Calculated properties

Within r2SCAN, BeAl$_2$C$_2$ (I-4, tetragonal) is found to have a net magnetization of 0.00 μB/atom. Within r2SCAN, Ca$_{11}$MgGa$_8$Al$_3$Si$_{12}$AsN$_{36}$ (P1, triclinic) is found to have a theoretical density of 3.91 g/cc, an energy above the lowest-energy combination of other phases of 42 meV atom⁻¹ and a cohesive energy of 5.23 eV/atom. Within r2SCAN+rVV10, the (0001) surface of Na6Bi2O (R-3) is found to have a surface energy per unit area of 0.38 J m-2. Within r2SCAN, strontium plumbate (R-3, rhombohedral) is found to have a ΔH$_f$ of -1.91 eV/atom. Measurements on SrPbO3 (Pnma) find a formation enthalpy of -949.4 kJ/mol, or -1.968 eV/atom (powder, 298.15 K, isoperibol solution calorimetry in 6M HCl). Within r2SCAN, the (100) surface of GaCrSiO5 (P-1) is found to have an ionization potential (IP) of 5.99 eV. Within r2SCAN+rVV10, Ba2BiInS5 (Pnma) is found to have a ΔH$_f$ of -1.47 eV/atom. Within r2SCAN+rVV10, Rh$_5$Bi$_8$ (P2/m, monoclinic) is found to have an incompressibility of 65 GPa. Within r2SCAN, the Zr$_3$As$_3$Te(100) surface (I-43m, cubic) (remark: on (100), next to Zr) is found to have a CO$_2$ dissociation barrier starting from the gas-phase molecule at the r2SCAN level of 0.84 eV, a CO$_2$ dissociation barrier relative to the adsorbed molecule at the r2SCAN level of 1.16 eV, a r2SCAN TS energy for CO$_2$ dissociation relative to the gas-phase molecule and clean surface of 0.84 eV and a r2SCAN final-state (FS) energy of CO$_2$ split into neighbouring adsorbates of 0.20 eV. Mg$_2$NiRhAs$_2$ (Pmn2$_1$, orthorhombic) was studied in r2SCAN, where its shear modulus equals 33 GPa and its modulus of elasticity in tension equals 91 GPa. A F substitutional on O (FO) in AlSbO$_3$ (R-3, rhombohedral) was studied in the study of a defect in HSE06 (with r2SCAN+rVV10's lattice and size correction), where its HSE06 defect acceptor level above the VBM equals 3.34 eV, its deepest defect level from the nearest band edge (HSE06) equals 1.77 eV and its F donor level below the conduction band minimum (HSE06) equals 1.77 eV. NiPt$_3$ (P-1, triclinic) was studied in r2SCAN, where its ΔH$_f$ equals -0.10 eV/atom. Within r2SCAN, the AgPdF$_4$(20-1) surface (C2/m, monoclinic) is found to have a surface energy per unit area of 0.45 J m-2.